DFT results

TiZrHf2O8 in C2/m was studied in GW (G0W0 from HSE06), where its calculated minimum direct band gap equals 4.708 eV.
Within PBE0, BaPtS3 in P63/mmc is found to have a calculated minimum direct band gap of 2.503 eV.
Within HSE06+D3, InGaAlTe3 in Cm is found to have a calculated minimum direct band gap of 1.894 eV.
carbon ditelluride in P4_2/mnm was studied in HSE, where its calculated minimum direct band gap equals 2.027 eV and its hole effective mass (harmonic mean over directions) equals 0.463 m0.
Within LDA, AuCu3S2 in R32 is found to have a calculated minimum direct band gap of 1.347 eV.
Ga2ClBr5 in Pm was studied in r2SCANh, where its calculated minimum direct band gap equals 4.704 eV.
Cs2PdF3I in Amm2 was studied in HSE, where its calculated minimum direct band gap equals 2.602 eV.
Within DD-r2SCANH, C38H40Cl6N6O2S2 in P-1 (0.5 GPa) is found to have a calculated minimum direct band gap of 1.208 eV.
AgCuAs2N4 in I-4 (cell parameters taken from CuAgP2N4) was studied in GGA-PBEsol, where its calculated minimum direct band gap equals 0.737 eV.
Ag2RaSiS4 in I222 (+2.4% shear deformation between [010] and [001]) was studied in GGA-PBEsol, where its calculated minimum direct band gap equals 1.239 eV.
Within HSE, Ti2SiGeO8 in I-4m2 is found to have a calculated minimum direct band gap of 4.454 eV and a median optical excitation energy of 8.237 eV.
Within GLLB-SC, Mo4S6TeSe in P1 is found to have a calculated minimum direct band gap of 1.803 eV.
Within r2SCAN+D3(BJ), ZnLaPTe in R-3m (remark: doubtful: the gap is so narrow that the bands may be crossed or inverted) is found to have a calculated minimum direct band gap of 0.176 eV.
HgMgS2 in P2_1/m was studied in rVV10, where its calculated minimum direct band gap equals 1.134 eV.
HgZnCuBSe4 in I-4 was studied in PBEsol+D3(BJ), where its calculated minimum direct band gap equals 0.293 eV.
Within mTASK, C16H11N3 in P-1 (3 GPa) is found to have a calculated minimum direct band gap of 2.168 eV.
Mo3S5Se in R3 (cell parameters taken from Sn3S5Se) was studied in HSE, where its calculated minimum direct band gap equals 1.328 eV.
Within HSE, K2SI3Br3 in Fmm2 is found to have a calculated minimum direct band gap of 1.867 eV.
Within HSE, tetragonal InTe in I4/mcm (+1.6% uniaxial strain along [001]) is found to have a calculated minimum direct band gap of 0.431 eV and a median optical excitation energy of 3.391 eV. Experiment gives unstrained InTe (I4/mcm) a band gap of 0.22 eV (polycrystal, optical absorption).
Within HSE, magnesium metasilicate in P2_1/c ((100) in-plane biaxial strain of +1%) is found to have a calculated minimum direct band gap of 6.697 eV, a hole effective mass (harmonic mean over directions) of 5.935 m0, a strain energy per atom of 1.014 meV/atom and a mean in-plane stress (negative in compression) of 1.533 GPa. Measurements on unstrained MgSiO3 (enstatite, Pbca) find a band gap of 8.8 eV (300 K, normal-incidence specular reflectance).
Within LDA, PbHgF6 in R-3 (cell parameters taken from HgRhF6) is found to have a calculated minimum direct band gap of 1.454 eV.
Within HSE, Ag6SeO6 in R-3 (remark: doubtful: it relaxed to a cell whose proportions differ from the given one's by over 8%) is found to have a calculated minimum direct band gap of 1.400 eV.
Ga2TeSe in P3m1 was studied in GW (G0W0 from HSE06), where its calculated minimum direct band gap equals 1.665 eV. In experiments on GaTe0.5Se0.5 (alloy, monoclinic, C2/m), the band gap is 1.8 eV (nanostructure, photoluminescence).
NiCs2TeO6 in P-3m1 (16 GPa) was studied in HSE, where its calculated minimum direct band gap equals 3.369 eV.